- AuSn in R-3m, #166: PBE+D3 enthalpy of formation -0.16 eV/atom; vs lab value: AuSn (P63/mmc): formation enthalpy = -30.5 kJ/mol (at 273 K, by metal solution calorimetry)
- FeSi-type ruthenium monosilicide: PBE enthalpy of formation -0.63 eV/atom; vs lab value: RuSi (phase not stated): formation enthalpy = -67 kJ/mol (298 K)
- TiTa in R-3m: LDA (remark: doubtful: it includes the strain energy of another functional's geometry) enthalpy of formation 0.17 eV/atom
- MgCr4O7 in C2/c, #15: PBE+U enthalpy of formation -2.17 eV/atom
- orthorhombic tridymite (silica) in C2221, #20: r2SCAN (remark: doubtful: it includes the strain energy of another functional's geometry) enthalpy of formation -3.05 eV/atom; vs lab value: SiO2 (phase not stated): formation enthalpy = -217.7 kcal/mol (298 K, crystalline)
- InGaAlAs3 in P3m1, #156: PET-MAD-S 1.6+D3(BJ) (machine-learned potential) enthalpy of formation -0.44 eV/atom
- BaPbZr2O6 in Cmmm, #65: MACE-MPA-0 (machine-learned potential) enthalpy of formation -2.97 eV/atom
- NbAg3 in Pm-3m: PBE enthalpy of formation 0.58 eV/atom